Calculated properties

* SbVSe4 in P2/m, sheet, 1 layer: LDA (remark: doubtful: the cell's symmetry or starting geometry may have kept it from a lower structure) electronic DOS in a window of about ±0.2 eV centered on the Fermi energy 0.508 states/eV per atom, electron spin polarization in an energy window around EF 24.63 %, maximum local spin moment 0.213 μ_B
* Pt3Se4Te2 in C2/m, #12, (010)-oriented surface, film thickness 7.7 Å: r²SCAN+rVV10 electronic DOS in a window of about ±0.2 eV centered on the Fermi energy 0.468 states/eV per atom
* marcasite chromium diantimonide, (010)-oriented surface, film thickness 3.4 Å: PBE (remark: not the ground state) calculated electronic band gap 0.00 eV; vs lab value: bulk CrSb2 (marcasite, Pnnm): band gap = 0.07 eV
* SrAu5 in P6/mmm: revPBE electronic DOS in a window of about ±0.4 eV centered on the Fermi energy 0.357 states/eV per atom
* theta-Al2Cu in I4/mcm, (101) surface, 3.8 Å film: PBEsol vacuum work function 4.54 eV
* vanadium aluminum carbide MAX phase, neutral vacancy on the vanadium sublattice (v(V)), calculated in a cell of 32 atoms: revTPSS electronic DOS in a window of about ±0.4 eV centered on the Fermi energy 0.544 states/eV per atom
* TiMoN in I-4m2, (100) surface, 8.5 Å film: LDA electronic DOS in a window of about ±0.2 eV centered on the Fermi energy 0.755 states/eV per atom
* silver aluminium telluride in I-42d, #122, (110)-oriented surface, film thickness 6.6 Å: PBEsol+D3(BJ) VBM depth below vacuum 5.29 eV
* CsAs4F13 in I-4, O substituting for F (site 2 of 4), 1 in 26: PBE total spin magnetic moment of the cell 1 μ_B, maximum local spin moment 0.470 μ_B
* c-silicon, (111)-oriented surface, H-terminated 18.9 Å slab: AM05 CBM depth below vacuum 3.83 eV
* ordered Mg0.75Zn0.25O in C2/m, #12, neutral vacancy on the magnesium sublattice (VMg) (site 1 of 2), calculated in a cell of 32 atoms: PBEsol calculated largest energy gap near the Fermi level 3.275 eV, calculated energy gap between occupied and unoccupied states 0.000 eV
* Al3BSb2As2 in Pmm2, Ge substituting for B, 1 in 4: PBE (remark: doubtful) energy of substitution -1.51 eV
* rock-salt PbTe in Fm-3m, (110) surface, 4.6 Å film: HSE06 VBM depth below vacuum 4.98 eV; vs lab value: PbTe (Fm-3m): ionisation energy = 5 eV (photoemission threshold)
* α-TiNBr in Pmmn, sheet, 2 layers: PBE+D3(BJ) VBM depth below vacuum 6.24 eV
* FeAlF5 in Immm, #71, (100)-oriented surface, film thickness 7.2 Å: PBE (remark: doubtful: it includes the strain energy of another functional's geometry) surface formation energy 0.66 J/m²
* Ti2N2ClBr in R3m, #160, isolated sheet, layer count 3: rSCAN (remark: doubtful: the gap is so narrow that the bands may be crossed or inverted) calculated electronic band gap 0.03 eV
* In2TeS2 in Cc, #9: PBEsol mean bond length at the S site for 2-fold coordination 2.471 angstrom, mean bond length at the Te site for 2-fold coordination 2.806 angstrom
* Si3C in P3m1, (11-20) surface, 6.7 Å film: Tersoff (force field) surface formation energy 0.91 J/m²
* Hf3AlN in Cmcm, #63, nitrogen-site chlorine (ClN), 1 in every 6 substituted: rSCAN (remark: doubtful: it includes the strain energy of another functional's geometry) energy of substitution 3.48 eV
* Hf3TiS8 in P2/m, neutral Hf vacancy (site 3 of 3), 24-atom cell: r²SCAN+D3(BJ) average outward relaxation of the first-neighbor shell around the defect -0.018 angstrom, largest atomic shift in the host crystal 0.028 angstrom
* AgCrSeTe in R3m, #160, (11-20)-oriented surface, film thickness 6.5 Å: PBEsol average nearest-neighbor distance 2.440 angstrom, extent of the slab's atomic coordinates along the surface normal 5.052 angstrom, shortest interatomic contact 2.312 angstrom
* wadsleyite (magnesium orthosilicate), neutral vacancy on the magnesium sublattice (VMg) (site 2 of 3), calculated in a cell of 28 atoms: PBEsol calculated largest energy gap near the Fermi level 4.734 eV, calculated energy gap between occupied and unoccupied states 0.000 eV; vs lab value: undoped Mg2SiO4 (forsterite, Pnma): band gap = 8.8 eV
* titanium mononitride in I4/mmm, #139, ε_biaxial = -0.75%, strain plane (001): PBEsol lattice constant a 2.951 angstrom, c 4.220 angstrom
* C15 ScAl2: LDA (remark: doubtful) electronic DOS in a window of about ±0.4 eV centered on the Fermi energy 0.559 states/eV per atom